At the BLYP level, a neutral O vacancy in rutile TiO2 in P42/mnm (24-atom cell, O-rich) (remark: doubtful: it includes the strain energy of another functional's geometry) shows a formation energy E_f of 5.13 eV.

According to PET-OMAD-S (machine-learned potential), Y2GaAlN4 in Cm has an average volume per atom of 14.4 Å^3/atom.

At the MACE-MPA-0+D3(BJ) (machine-learned potential) level, ordered In0.125Ga0.875Sb in Cm (near configuration) shows a pairwise interaction energy ΔE_int (positive = repulsive) of -0.016 eV.

According to SCAN, a (11-20) thin film of indium(III) nitride (~7 Å thick) has an electron affinity χ of 4.90 eV.

At the PBE level, PbFe2TiO6 in R3 shows a largest local magnetic moment (spin contribution) of 3.895 μB.

According to revTPSS, the (110) surface of TiSnS4 in Imma (10.0 Å film) (remark: doubtful: it includes the strain energy of another functional's geometry) has a surface energy of 0.30 J m⁻².

At the PBEsol level, a neutral vacant In site (Va_In) (site 2 of 3) in ordered In0.75Ga0.25P in P1 (32-atom host supercell, chemical potentials taken from the elemental phases) shows a formation energy E_f of 4.07 eV.

At the PBE level, CaAl2Si2 in P-3m1 shows an average volume per atom of 21.2 Å^3/atom. In the lab, it shows a volume of 21.11 Å³/atom (diffraction).

At the PBEsol level, sodium iron arsenide in P4/nmm shows an average DOS within approximately ±0.2 eV of the Fermi level of 0.501 states/eV per atom.

At the SevenNet-l3i5 (machine-learned potential) level, ordered Si0.5Ge0.5 in I-4m2 shows an E_form of 0.01 eV/atom.

At the PBE level, Ga2Al3P4As(010) in Cm (slab thickness = 7.8 Å) shows a VBM depth below vacuum of 5.52 eV.

At the PBE level, a neutral O interstitial (O_i) in Ga3PAs2 in P3m1 (-0.75% biaxial strain in the (0001) plane (cubic {111}), 24-atom supercell, referenced to the pure elements) shows a formation energy E_f of -1.34 eV.

According to revPBE, Pb substituting for Ga in ScIn2GaO6 in R3 (1 in 4) has a net spin magnetic moment per cell of 0.926 μB and a largest local magnetic moment (spin contribution) of 0.219 μB.

According to rigid-ion Morse (force field), aluminium oxide(100) in Pbcn (slab thickness = 3.5 Å) has a surface energy of 2.68 J m⁻². In the lab, Al2O3 (phase not stated) shows a mean surface energy of 0.905 J/m² (face).

At the PBE level, Na4O12I3Br in R3 (remark: doubtful: it includes the strain energy of another functional's geometry) shows an E_form of -0.82 eV/atom.

According to LDA, a neutral Se-on-S antisite defect (Se_S) (site 1 of 3) in a sheet of HfSSe (27-atom host supercell, chemical potentials taken from the elemental phases) has a formation energy E_f of 0.57 eV.

According to PBEsol, B31 nickel monosilicide(100) (slab thickness = 10.2 Å) has a mean distance to the closest neighbouring atom of 2.264 Å, a separation of the film's two opposite outermost atomic planes of 9.209 Å and a minimum interatomic distance of 2.227 Å.

According to PBEsol, PdNiGe2(100) in Pmn2_1 (slab thickness = 5.3 Å) has a mean distance to the closest neighbouring atom of 2.354 Å, a separation of the film's two opposite outermost atomic planes of 3.549 Å and a minimum interatomic distance of 2.296 Å.

At the MACE-MPA-0 (machine-learned potential) level, the (11-20) surface of TaNbC2 in P-6m2 (7.6 Å film) shows a surface energy of 2.22 J m⁻².

At the LDA level, an isolated sheet of B2CTe in R3m (thickness of 2 layers) shows an average DOS within approximately ±0.2 eV of the Fermi level of 0.227 states/eV per atom.

According to PBE+D3(BJ), an isolated sheet of Hf4SeS3Te4 in P3m1 (thickness of 2 layers) has an average DOS within approximately ±0.2 eV of the Fermi level of 0.182 states/eV per atom.

At the HSE06@PBE level, Bi substituting for As (next to 1 Al and 3 Ga) in Ga2AlAs3 in Imm2 (under +0.75% of biaxial strain in the (001) plane, 1 in 15) shows a calculated largest energy gap near the Fermi level of 1.452 eV and a calculated gap between the highest occupied and lowest unoccupied levels of 1.452 eV.

According to optB88-vdW, an isolated sheet of MoSeTe in P3m1 (thickness of 2 layers) (remark: doubtful) has a VBM depth below vacuum of 5.71 eV.

At the LDA level, a neutral vacant S site (Va_S) (site 2 of 3) in ordered AlSe0.25S0.75 in P3m1 (32-atom host supercell, chemical potentials taken from the elemental phases) (remark: doubtful: it includes the strain energy of another functional's geometry) shows a formation energy E_f of 4.05 eV.